Computed values

- tetragonal Li2InGaO4 (space group #82): r2SCAN (remark: without LO-TO splitting) top optical phonon 662 cm-1
- BaPbI (space group R-3m): rVV10 (remark: without LO-TO splitting) top optical phonon 114 cm-1
- tetragonal Sc3Ru2Tl (space group #123), on the lattice of Sc3Ru2Al: PBEsol (remark: without LO-TO splitting) top optical phonon 338 cm-1
- rock-salt InSe (space group Fm-3m), +1.5% biaxial strain in the (001) plane: HSE06 (remark: without LO-TO splitting) top optical phonon 117 cm-1; vs measured: unstrained InSe (gamma (layered), R3m): highest zone-centre phonon 227 cm⁻¹ (Raman)
- tetragonal LiCdPSe4 (space group #82): BEEF-vdW (remark: without LO-TO splitting) top optical phonon 408 cm-1
- sellaite (MgF2), started as Pnnm: PBEsol (remark: without LO-TO splitting) top optical phonon 507 cm-1; vs measured: highest zone-centre phonon 511.2 cm⁻¹ (rutile, single crystal, 300 K, Raman spectroscopy)
- monoclinic Sc2InAl2N5 (space group #12), -1% biaxial strain in the (001) plane: r2SCAN (remark: without LO-TO splitting) top optical phonon 725 cm-1
- tetragonal ZrGaAl2 (space group #139), at 20 GPa: MACE-MPA-0 (machine-learned potential) (remark: without LO-TO splitting) top optical phonon 382 cm-1
- rhombohedral Sc4PdNi2Cu (space group #166), -0.5% biaxial strain in the (10-10) plane: r2SCAN (remark: without LO-TO splitting) top optical phonon 261 cm-1
- rhombohedral SrCO3 (space group #160), -1% uniaxial strain along [1-100]: HSE12s (remark: without LO-TO splitting) top optical phonon 1531 cm-1; vs measured: unstrained SrCO3 (Pnma): highest zone-centre phonon 1546 cm⁻¹ (298 K, Raman spectroscopy)
- rhombohedral Cd6ZnTe7 (space group #160): PET-OMat-S (machine-learned potential) (remark: without LO-TO splitting) top optical phonon 171 cm-1
- HfTiNb8 (space group Cmmm), +3% biaxial strain in the (010) plane: PBEsol (remark: without LO-TO splitting) top optical phonon 227 cm-1
- monoclinic Pb6SSe5 (space group #12): HSE06 (remark: without LO-TO splitting) top optical phonon 166 cm-1
- rhombohedral InGaPSb (space group #160), on the lattice of InAlPSb: r2SCAN (remark: without LO-TO splitting) top optical phonon 319 cm-1
- tetragonal Hf3Fe2Ni (space group #123), +1% uniaxial strain along [100]: HSE06 (remark: without LO-TO splitting) top optical phonon 248 cm-1
- Au2AgIn2Sn (space group P-4m2), -0.75% biaxial strain in the (001) plane: PET-OMAD-S (machine-learned potential) (remark: without LO-TO splitting) top optical phonon 155 cm-1
- monoclinic ordered Hf0.75Zr0.25S2 (space group #10): PBEsol (remark: without LO-TO splitting) top optical phonon 412 cm-1
- La4Ag3Zn (space group P4/mmm): PET-OMAD-S (machine-learned potential) (remark: without LO-TO splitting) top optical phonon 122 cm-1
- orthorhombic RbKInF5 (space group #47): r2SCAN (remark: without LO-TO splitting) top optical phonon 561 cm-1
- CaRu2Al3 (space group P4/mmm): PBEsol (remark: without LO-TO splitting) top optical phonon 375 cm-1
- cubic ScCu4Zn (space group #216): r2SCAN (remark: without LO-TO splitting) top optical phonon 339 cm-1
- trigonal GaGeP (space group #156), +4.5% shear strain between [0001] and [11-20]: PET-OMat-S (machine-learned potential) (remark: without LO-TO splitting) top optical phonon 353 cm-1
- trigonal Sb2GaN2As (space group #156): LDA (remark: without LO-TO splitting) top optical phonon 529 cm-1
- BeZn2CdSeTe3 (space group Pm), at 2 GPa: PBEsol (remark: without LO-TO splitting) top optical phonon 487 cm-1